First-principles data

The (010) facet of titanium vanadium silicide (Ti₂VSi₃) in Amm2 (3.7 Å film) was studied in HISS, where its calculated band gap equals 0.00 eV.

NaNiO2 in P21/c was studied in r2SCAN+rVV10, where its calculated band gap equals 0.27 eV.

Within PBEsol+DMFT, a (110) thin film of cobalt gallium germanide (CoGaGe) (about 10 Å thick (on the ordered crystal's own axes), with Fe for the outermost Co) is found to have a calculated band gap of 0.00 eV.

Within HSE06 hybrid DFT, cadmium zinc sulfide (Cd₂ZnS₃) in Cm is found to have a calculated band gap of 2.20 eV.

The (110) facet of MnP-type PtSi (4.5 Å film) was studied in r2SCAN+SOC, where its calculated band gap equals 0.00 eV. In the lab, bulk PtSi (B31, Pnma) shows a band gap of 0 eV (a metal, no gap).

A 2D sheet of SiBiTe₃ in R3̄ (3 layers) was studied in rVV10, where its calculated band gap equals 0.75 eV. As measured, bulk SiBiTe3 (R-3) has a band gap of 0.25 eV (infrared absorption edge).

The (112̄0) facet of magnesium boride (Mg₂B) in P3̄m1 (6.3 Å film) was studied in MGGAC, where its calculated band gap equals 0.00 eV.

The (110) facet of MgSO₄ in I4₁/amd (9.3 Å film) was studied in HISS, where its calculated band gap equals 8.19 eV.